First-principles data

[PBEsol] Mg3Zn5B [P-62m], wavelength: 633, thickness: 10: plasma energy (minimum over polarisation directions) = 5.92 eV, reflectance at 633 nm = 74 %, plasmonic FOM (−Re ε/Im ε) at 633 nm = 1.21, lightness L* = 85, a* (+ red, − green) = 3, b* = 0.00
[r2SCAN] hexagonal ScTaN2 [P6_3/mmc, No. 194]: heat of formation = -1.9 eV atom⁻¹
[r2SCAN] rhombohedral Li15Cu8Sb6 [R-3m, No. 166]: heat of formation = -0.4 eV atom⁻¹
[r2SCAN] cubic Tl4Al3Si3O12Cl [P-43n, No. 218]: cell volume per atom = 18 Å³/atom
[r2SCAN+D4] trigonal Mo2AsTeSe3 [P-3m1, No. 164]: heat of formation = -0.5 eV atom⁻¹
[r2SCAN+D4] orthorhombic ScZr2O5Br [Pmn2_1, No. 31]: heat of formation = -3.5 eV atom⁻¹
[r2SCAN+rVV10] trigonal ZnSnS2 [P3m1, No. 156]: heat of formation = -0.6 eV atom⁻¹
[PBEsol] monoclinic metaboric acid [P2_1, No. 4]: heat of formation = -2.0 eV atom⁻¹ [expt.: HBO2 (phase not stated): formation enthalpy -794.25 kJ/mol, or -2.058 eV/atom (298.15 K)]
[r2SCAN] cubic lithium tetrahydroberyllate [Fd-3m, No. 227]: cell volume per atom = 7 Å³/atom [expt.: Li2BeH4 (P21/c): volume 8.76 Å³/atom (293 K, diffraction)]
[PBE] cubic TaIr2Zn [Fm-3m, No. 225]: heat of formation = -0.4 eV atom⁻¹
[r2SCAN+rVV10] rhombohedral MgTi2B2O2 [R-3m, No. 166]: magnetic moment per atom = 0.0 μB per atom
[r2SCAN] C11b FeAl2: heat of formation = -0.3 eV atom⁻¹ [expt.: FeAl2 (P-1): formation enthalpy -81.46 kJ/mol, or -0.2814 eV/atom (298 K)]
[a calculation of effective masses (r2SCAN on HSE06's structure, without spin-orbit coupling)] rhombohedral In2Zr(BO3)2 [R-3, No. 148]: average hole effective mass (r2SCAN) = 3.60 m₀, electron effective mass for density of states calculations = 3.19 m₀, effective electron mass mn* in the direction of lowest mass = 0.58 m₀, maximum directional electron effective mass = 7.82 m₀, vertical energy gap from the conduction band edge to the next band up = 1.01 eV, hole DOS mass = 4.75 m₀
[r2SCAN] ScTiN2 [R-3m]: ρel-ph (T = 300 K, lowest-resistivity direction) = 14.61 μΩ-cm, maximum-to-minimum directional resistivity ratio = 1.07, phonon-limited resistivity at 77 K from the Ziman formula (r2SCAN) = 0.74 μΩ-cm, temperature coefficient of resistivity (TCR) due to electron-phonon scattering at 300 K, calculated with r2SCAN = 0.489 % per K, τ_Drude (300 K, r2SCAN) = 9.7 fs, plasma energy ħω_p (r2SCAN) = 5.74 eV
[r2SCAN+rVV10] tetragonal PtBe4C [P4/mmm, No. 123]: magnetic moment per atom = 0.0 μB per atom
[PBEsol] hexagonal SrAs [P-6m2, No. 187]: computed band gap = 0.0 eV
[PBEsol] B2 MgAg [Pm-3m, No. 221]: electron-phonon resistivity at 300 K = 4 μΩ-cm [expt.: resistivity 4.873 μΩ cm]
[r2SCAN] triclinic Na3LuF6 [P-1, No. 2]: theoretical density = 4.45 g/cc, atomisation energy per atom = 4.79 eV atom⁻¹
[r2SCAN, at 0 K, by one route] monoclinic Tl2ZnI4 [P2_1, No. 4]: Psp = 7.4 μC/cm²
[PBEsol, fully quasi-harmonic] orthorhombic NbPS [Immm, No. 71]: full-QHA αV/3 at 300 K (PBEsol) = 7.3 ×10⁻⁶ K⁻¹
[r2SCAN] L21 ScCu2In: magnetic moment per atom = 0.0 μB per atom
[HSE06] β-SrCN2 [R-3m]: computed band gap = 4.4 eV
[r2SCAN] trigonal K3H [P-3m1, No. 164]: line resistivity at 8 nm linewidth and 300 K (square cross-section, r2SCAN) = 25.8 μΩ-cm
[r2SCAN+rVV10] orthorhombic bismuth selenoiodide [Pnma, No. 62]: lowest zone-centre optical mode frequency = 20 cm^-1, highest phonon frequency at Γ with the non-analytical term correction = 185 cm^-1
[r2SCAN, of the electrons alone, at long wavelengths] monoclinic K2Hg3Sn2F12 [C2/m, No. 12]: n = 1.723, optical birefringence = 0.402
[r2SCAN+rVV10] SnTa2O6 [P-31m]: effective mass of electrons = 1.10 m₀
[r2SCAN+rVV10] pyrite-type platinum dibismuthide [Pa-3, No. 205]: theoretical density = 13.34 g/cc, energy above the lowest-energy combination of other phases = 7 meV per atom, atomisation energy per atom = 4.01 eV atom⁻¹, D(EF) = 0.27 per eV per atom [expt.: density 13.526 g/cm³ (pyrite, 298 K)]
[r2SCAN+rVV10] trigonal NbSeCl [P-3m1, No. 164], temperature: 300: κL along the highest-κ direction at 300 K (r2SCAN, BTE) = 41.47 W/mK, directionally averaged lattice thermal conductivity κl at 300 K for a monoisotopic composition (Peierls–Boltzmann equation, r2SCAN) = 29.69 W/mK, four-phonon (4ph) share of scattering among the phonons responsible for heat transport at 300 K from the Peierls–Boltzmann equation in r2SCAN = 3 %, phonon mean free path at 50% cumulative lattice thermal conductivity at 300 K (BTE, r2SCAN) = 75.0 nm
[HSE06] gallium arsenide: heat of formation = -0.5 eV atom⁻¹ [expt.: formation enthalpy -72 kJ/mol (cubic)]
[r2SCAN+rVV10] γ-manganese(II) sulfide: theoretical density = 3.43 g/cc, energy above the lowest-energy combination of other phases = 8 meV per atom, atomisation energy per atom = 4.37 eV atom⁻¹ [expt.: density 3.248 g/cm³ (wurtzite); MnS (Fm-3m): cohesive energy 773.7 kJ/mol, or 4.009 eV per atom (298.15 K, atomisation enthalpy at 298 K)]
[r2SCAN+rVV10, for the best-conducting or the mean polarisation] orthorhombic titanium(III) oxide [Immm, No. 71]: lowest plasmon energy (best-conducting or mean polarization) = 2.75 eV
[r2SCAN, static, by perturbation theory] monoclinic Ca6La6O3(BO3)8 [Cm, No. 8]: powder average of the second-order non-linear coefficient d at zero frequency = 1.77 pm/V, maximum co-polarised NLO coefficient d in the static limit = 2.62 pm/V